Calculated properties

compound & space group & theory & remark & net magnetic moment μ [μB per atom] & observed \\
\hline
bcc Cs & - & BLYP & - & 0.0 & - \\
calcite-type VBO3 & - & B3LYP & - & 0.4 & saturation moment per atom 0.362 μB (single crystal, static magnetisation) \\
skutterudite CeRu4Sb12 & - & revPBE+D3 & in its own antiferromagnetic order & 0.0 & - \\
Fe2BP3O12 & P63/m & r2SCAN0 & in its own antiferromagnetic order & 0.0 & - \\
GdRh2 & Fd-3m & DFT-HSE06 & - & 2.3 & saturation moment per atom 2.27 μB (cubic Laves) \\
Cr2SiO4 & Fddd, no. 70 & vdW-DF2 & in its own antiferromagnetic order & 0.0 & - \\
Ni3S2 & R32 & revPBE & - & 0.0 & - \\
fayalite (Fe2SiO4) & - & PBE+U & in its own antiferromagnetic order & 0.0 & - \\
tetragonal V5Si3 & - & DFT-PBEsol & - & 0.0 & - \\
tetragonal Mn2Sb & P4/nmm & optB86b-vdW & - & 0.5 & saturation moment per atom 0.624 μB \\
MnBr2 & P-3m1, no. 164 & RPBE & in its own antiferromagnetic order & 0.0 & - \\
TiBr2 & P-3m1, no. 164 & r2SCANh & in its own antiferromagnetic order & 0.0 & - \\
Cr3B4 & Immm & B3LYP & in its own antiferromagnetic order & 0.0 & - \\
V & Im-3m, no. 229 & revPBE & - & 0.0 & - \\
C15 ScCo2 & - & DFT-r2SCAN & - & 0.7 & - \\
CeB4 & P4/mbm, no. 127 & revPBE & - & 0.0 & - \\
GdPd & Cmcm, no. 63 & B3LYP & - & 3.6 & - \\
L21 Pd2TiIn & - & B3LYP & - & 0.2 & - \\
SrFe2As2 & I4/mmm, no. 139 & rev-vdW-DF2 & in its own antiferromagnetic order & 0.0 & - \\
half-Heusler TiCoSn & - & DFT-PBE & - & 0.3 & saturation moment per atom 0.119 μB (C1_b half-Heusler) \\
Ce15B8N25 & R-3c, no. 167 & PBE+D3 & - & 0.0 & - \\
MnPt & P4/mmm & r2SCAN+rVV10 & in its own antiferromagnetic order & 0.0 & - \\
B2 HfCo & Pm-3m, no. 221 & revPBE+D3 & - & 0.5 & - \\
D03 Fe3Al & - & r2SCAN+D3 & - & 1.8 & saturation moment per atom 1.3 μB \\